DFT results

CsCl-type CsBr (Pm-3m) | GW (G₀W₀@PBE) | computed E_g^dir: 6.417 eV [experiment: band gap 7.3 eV]
Mg3Zn2O5 (R-3m) | DFT-PBEsol | computed E_g^dir: 2.184 eV
GeSi₂ (#44), +1.6% (001) biaxial strain | GW (G₀W₀@PBE) | computed E_g^dir: 1.508 eV
silver plumbite (Ag₂PbO₂) (#15) | DFT-HSE06 | computed E_g^dir: 2.510 eV
cubic perovskite potassium metatantalate, -1.6% (001) biaxial strain | revPBE | computed E_g^dir: 2.873 eV [experiment: unstrained KTaO3 (Pm-3m): smallest direct gap 4.15 eV (295 K, spectroscopic ellipsometry)]
GeSi₃ (#115), +2% (100) biaxial strain | HSE06@PBE | computed E_g^dir: 1.017 eV
SnSiC2 (P3m1) | DFT-PBEsol | computed E_g^dir: 2.008 eV
Mo2SSe3 (P3m1), -1% biaxial strain in the (0001) plane | DFT-PBEsol | computed E_g^dir: 1.234 eV
BiLi₂AsF₁₂ (#2), +0.8% (001) biaxial strain | DFT-PBE | computed E_g^dir: 2.804 eV
PbZnTe2 (P63mc) | HSE06@PBE | computed E_g^dir: 1.425 eV
potassium metaniobate (KNbO₃) (#221), (001) in-plane biaxial strain of +2%, no out-of-plane cell relaxation | DFT-PBEsol | computed E_g^dir: 2.081 eV
Rb2TaNbO6 (Pm) | PBE0@PBE | computed E_g^dir: 5.027 eV
Sb₂SeTe₂, 2D sheet, uniaxial ε = +1% along the shortest lattice translation | HSE06@PBE | computed E_g^dir: 1.237 eV
Ge4SSe3 (Pm), at 3 GPa | DFT-HSE06 | computed E_g^dir: 1.398 eV
Zr₂PbBaO₆ (#123) | HSE06@PBE | computed E_g^dir: 4.904 eV
MgGaInO₄ (#160) | PBE+SOC | computed E_g^dir: 2.551 eV
GaInP₂ (#8) | HSE06@PBE | computed E_g^dir: 1.885 eV [experiment: Ga0.5In0.5P (alloy, F-43m): band gap 1.98 eV]
4H-elemental silicon | DFT-PBE | computed E_g^dir: 1.229 eV [experiment: Si (Fd-3m): smallest direct gap 3.3 eV (298 K)]
AlB₇N₈ (#35), -2% uniaxial deformation along [001] | HSE06@PBE | computed E_g^dir: 5.456 eV
W4S7Se (P3m1), +2.4% biaxial strain in the (0001) plane, other dimensions held | LDA (VWN) | computed E_g^dir: 1.055 eV
alpha-germanium(II) telluride (#160), +1.5% uniaxial deformation along [112̄0] | PBE0@PBE | computed E_g^dir: 1.236 eV
LuYAl2O6 (P4/mmm), at 3 GPa | HSE06@PBE | computed E_g^dir: 5.527 eV
GaB3N3P (P3m1), on the lattice of AlB3N3P | GW (G₀W₀@PBE) | computed E_g^dir: 1.798 eV
SnGeSi6 (Cm), +1.6% biaxial strain in the (010) plane | PBE0@PBE | computed E_g^dir: 1.788 eV